DFT results

According to r²SCAN, cubic gallium arsenide (uniaxial [001] strain of +1.5%) has a volume of 22.9 Å³/atom. In experiments on unstrained GaAs (F-43m), the volume is 22.59 Å³/atom (diffraction).
At the r²SCAN level, Cd5ZnSSe5 (R3) shows a volume of 27.2 Å³/atom.
According to PET-OMat-S (machine-learned potential), CaSnTe₂ (P4/mmm) ((001)-plane biaxial strain: -1.5%) has a volume of 32.1 Å³/atom.
At the LDA level, ScHfMo₄ (F4̄3m) (under an applied pressure of 10 GPa) shows a volume of 16.3 Å³/atom.